[r2SCAN] Co, (0001) thin film, t ≈ 15 Å, outermost Co atoms replaced with Fe: net spin moment = 1.90 μB per atom
[LDA] CrPd₄ [I4/m, no. 87] (remark: not the ground state): net spin moment = 0.50 μB per atom
[LDA] NbMnCoGa(1 1 0) [F4̄3m, no. 216], film 4.2 angstroms in thickness: net spin moment = 0.38 μB per atom
[LDA] U4Ir4GaSn [P4/m]: net spin moment = 0.20 μB per atom
[PBEsol] NdH₂O₂Cl(0 1 0) [P2₁/m, no. 11], film 3.8 angstroms in thickness: net spin moment = 0.50 μB per atom
[HISS] NaTmS₂O₈(0 1 0) [P2₁/m, no. 11], film 10.3 angstroms in thickness: net spin moment = 0.17 μB per atom
[LDA] TiCo₃ [P6₃/mmc, no. 194]: net spin moment = 0.17 μB per atom
[PBEsol] Fe₃Ir(1 0 0) [Pmmn, no. 59], film 8.0 angstroms in thickness (remark: doubtful): net spin moment = 0.44 μB per atom
[LDA] MnCoGe(0 1 0) [Pnma, no. 62], film 3.7 angstroms in thickness: net spin moment = 1.69 μB per atom
[r2SCAN+rVV10] CrMo₂C₂ [C2/m, no. 12]: net spin moment = 0.41 μB per atom
[TASK] FeWO₄Cl [P4/nmm, no. 129] (remark: not the ground state): net spin moment = 0.71 μB per atom
[HSE06] Pd5Ni7 [Cmmm]: net spin moment = 0.68 μB per atom
[rVV10] Ta₂CrS₆ [C2/m, no. 12]: net spin moment = 0.27 μB per atom
[HSE12s] Ni2H [P-3m1]: net spin moment = 0.65 μB per atom
[r2SCAN] CrRhPt₄ [Cm, no. 8]: net spin moment = 0.44 μB per atom
[HSE06] Mn2Rh3Si [Cmmm]: net spin moment = 1.59 μB per atom
[MS0] Cr4AgZnTe4Se4 [Imm2]: net spin moment = 0.82 μB per atom
[PBEsol+SOC] Pt, (111) thin film, t ≈ 9 Å, outermost Pt atoms replaced with Co: net spin moment = 1.14 μB per atom
[PBEsol] Ti₂Au₃ [I4/mmm, no. 139]: net spin moment = 0.14 μB per atom
[HSE06] FeRh₂Al₃(1 1 0) [P4/mmm, no. 123], film 6.2 angstroms in thickness: net spin moment = 0.34 μB per atom
[PBEsol] VCo₄Ga₃(1 0 0) [I4/mmm, no. 139], film 10.0 angstroms in thickness: net spin moment = 0.01 μB per atom
[HSE12s] WCo₂Ni(1 0 0) [I4̄m2, no. 119], film 3.5 angstroms in thickness: net spin moment = 0.87 μB per atom
[LDA] KV₂Br₃Cl₃ [Cm, no. 8]: net spin moment = 0.56 μB per atom
[r2SCAN] Fe₅Co₆Ge [Immm, no. 71]: net spin moment = 2.13 μB per atom
[HSE03] PrAlH6 [R-3m], (11-20) surface, 6.3 Å film: net spin moment = 0.25 μB per atom
[HSE12] Co₂PtNi₃Al₆, (100) thin film, approximately 12 Å in thickness, {102}-oriented in the parent tetragonal frame, iridium in place of the outermost cobalt: net spin moment = 0.14 μB per atom
[r2SCAN] L10 FeNi: net spin moment = 1.71 μB per atom [observed: Fe0.5Ni0.5 (alloy, Fm-3m): saturation moment per atom 1.65 μB (magnetisation)]
[r2SCAN+rVV10] TaCrN(101̄0) [P31m, no. 157], film 13.1 angstroms in thickness (remark: doubtful: the run may have ended in a false, metastable or unconverged electronic or spin state): net spin moment = 0.63 μB per atom
[PBEsol] FePdNi₄(1 1 0) [C2/m, no. 12], film 12.8 angstroms in thickness: net spin moment = 0.96 μB per atom
[HSE06] NbCrSi(101̄0) [P6̄2m, no. 189], film 11.4 angstroms in thickness: net spin moment = 0.40 μB per atom
[PBEsol] UAuSn(112̄0) [P6₃/mmc, no. 194], film 7.5 angstroms in thickness: net spin moment = 0.98 μB per atom
[BEEF-vdW] TiMo2Al2, (100) film, about 10 Å thick (on the ordered crystal's own axes), with Co for the outermost Al: net spin moment = 0.20 μB per atom